Computed values

PbGe$_{3}$ [P$\bar{4}$m2] by LDA (remark: without LO-TO splitting) → highest optical phonon frequency at Γ 249 cm^-1
CuH$_{2}$AsO$_{4}$ [Pna2$_{1}$], uniaxial strain ε = -0.5% along [010] by PBE → d$_{max}$ from O to its first coordination shell 1.715 Å, avg. transverse strain ε$_{T}$ 0.142 %
Au$_{10}$SrBa [P6/mmm] by PET-OMAD-S (machine-learned potential) → mean atomic volume 21 A^3/atom
zincblende zinc sulfide [F$\bar{4}$3m], (001) plane strained biaxially by -1.5% by PBE → mean atomic volume 20 A^3/atom [observed: unstrained ZnS (F-43m): volume = 19.09 Å³/atom (diffraction)]
CaRh2O4 [Fd-3m], +4.5% uniaxial strain along [111] by r2SCAN → calculated energy band gap 1.5 eV
BiAlO$_{4}$ [P3$_{2}$21] by PBEsol (remark: doubtful) → mean clamped-ion dielectric constant 4.393, static refractive index n(0) averaged over directions 2.096
Ni$_{3}$PdGe$_{4}$ [Pm], under uniaxial strain of -2.25% in the [001] direction, other dimensions fixed by SevenNet-0 (machine-learned potential) → energy relative to the unstrained structure 3.527 meV per atom, σ (uniaxial, tension positive) -3.542 GPa
rutile zinc fluoride [P4$_{2}$/mnm], uniaxial strain ε = -1.5% along [001] by PBE+D3 (remark: doubtful) → harmonic mean of the directional hole effective masses 3.070 m_e
rocksalt terbium arsenide, uniaxial strain ε = +1% along [110] by r2SCAN → mean density of states in a window of roughly ±0.2 eV centred on E$_{F}$ 0.058 states/eV per atom, spin polarization around the Fermi energy 66.75 %, largest local magnetic moment (spin contribution) 5.828 μ_B, energy relative to the unstrained structure 0.354 meV per atom, σ (uniaxial, tension positive) 0.779 GPa [observed: unstrained TbAs (Fm-3m): ordered moment = 7.7 μB (for Tb, at a low temperature, by neutron diffraction)]
Co$_{2}$PdMn [P4mm], uniaxial strain ε = +0.75% along [001] by PBE → cell length a 2.779 Å, c-axis lattice parameter 13.19 Å, ρ 9.103 g/cm^3, ⟨d$_{NN}$⟩ 2.519 Å, minimum distance from Co to its nearest neighbors 2.415 Å, d$_{max}$ from Co to its first coordination shell 2.948 Å
chalcopyrite silver gallium sulfide, I$\bar{4}$2d starting geometry by PBE (remark: doubtful) → static relative permittivity 10 [observed: static permittivity = 8.41 (average over crystal directions)]
GaLi$_{2}$ [P$\bar{6}$2m] by r2SCAN (remark: doubtful) → mean density of states in a window of roughly ±0.2 eV centred on E$_{F}$ 0.271 states/eV per atom
TiZrSi$_{2}$ [Pmn2$_{1}$], (010) plane strained biaxially by -2% by PBE → d$_{max}$ from Zr to its first coordination shell 2.960 Å, out-of-plane strain normal to (010) 1.809 %
Sn$_{2}$SeTe [C2/m] by rev-vdW-DF2 → ρ 6.283 g/cm^3, ⟨d$_{NN}$⟩ 2.847 Å, cell length a 12.12 Å, cell parameter along the b axis 4.380 Å, c-axis lattice parameter 8.839 Å, conventional-cell β 90.88 deg
CoRu$_{5}$NbTa [Immm], uniaxial strain ε = -3% along [100] by PBE → mean atomic volume 14 A^3/atom
AgSbBr$_{4}$ [R$\bar{3}$m] by PET-MAD-S 1.6 (machine-learned potential) (remark: doubtful: it includes the strain energy of another functional's geometry) → E$_{f}$ -0.4 eV atom⁻¹
Al$_{2}$ScYN$_{4}$ [P2/m] by PET-OMat-S (machine-learned potential) → bulk modulus B 201 GPa
Co$_{5}$Ge$_{2}$Si$_{3}$ [P4/mmm], at a pressure of 2 GPa by PBEsol → magnetic moment 0.3 μ_B/atom
Pt$_{6}$CoMn [P4mm], uniaxial strain ε = +1% along [100] by PBEsol → magnetic moment 0.0 μ_B/atom
Li2ScAsS4 [C2/m] by MS2 → calculated min. direct gap 2.118 eV
NbTaAsP [Pmm2], under uniaxial strain of +1.6% in the [010] direction, other dimensions fixed by PBE → mean density of states in a window of roughly ±0.2 eV centred on E$_{F}$ 0.150 states/eV per atom
rhombohedral barium titanate [R3m] by WC (remark: doubtful: it includes the strain energy of another functional's geometry) → ΔE (vs. Amm2 phase) -0.61 meV per atom
B2 CoFe [Pm-3m] by r2SCAN → mean density of states in a window of roughly ±0.2 eV centred on E$_{F}$ 0.333 states/eV per atom, spin polarization around the Fermi energy -15.35 %, largest local magnetic moment (spin contribution) 3.091 μ_B [observed: ordered moment = 3 μB (CuZn type, for Fe, ordered state)]
HfZrN$_{2}$ [P4/mmm] by PBEsol → mean density of states in a window of roughly ±0.2 eV centred on E$_{F}$ 0.307 states/eV per atom, Fermi-surface average of v$_{F}$ 10.13 10⁵ m/s, modulus of rigidity (Hill average) 165.9 GPa, Young's modulus (Voigt–Reuss–Hill average) 415.7 GPa, elastic tensor component C$_{11}$ 493.0 GPa, elastic tensor component C$_{12}$ 229.7 GPa
Zn$_{2}$MgO$_{3}$ [I$\bar{4}$m2], (001) plane strained biaxially by +1.2% by SevenNet-l3i5 (machine-learned potential) → energy relative to the unstrained structure 1.045 meV per atom, average in-plane normal stress (+ tensile, − compressive) 1.114 GPa
rock-salt AgF [Fm-3m] by CHGNet 0.3.0 (machine-learned potential) → mean atomic volume 16 A^3/atom [observed: volume = 14.89 Å³/atom (diffraction)]
AlZrC$_{2}$ [P4/mmm] by PBEsol (remark: doubtful: it includes the strain energy of another functional's geometry) → E$_{f}$ 0.0 eV atom⁻¹
fluorite-type CuAl$_{2}$ [Fm$\bar{3}$m], (001) plane strained biaxially by -1.5% by PBE (remark: without LO-TO splitting) → highest optical phonon frequency at Γ 295 cm^-1
LiNaSiH$_{6}$ [F$\bar{4}$3m] by r2SCAN → E$_{f}$ -0.1 eV atom⁻¹
Mn3Ni3SbP2 [P-6] by SevenNet-l3i5 (machine-learned potential) → minimum optical phonon frequency ω$_{min}$ at the Γ point (imaginary modes negative) 101.9 cm^-1
rokühnite (H$_{4}$FeO$_{2}$Cl$_{2}$) by PBEsol → bulk modulus B 24 GPa
W$_{2}$SSe$_{3}$ [Pmn2$_{1}$], (001) plane strained biaxially by -1.5% by r2SCAN → harmonic mean of the directional hole effective masses 0.833 m_e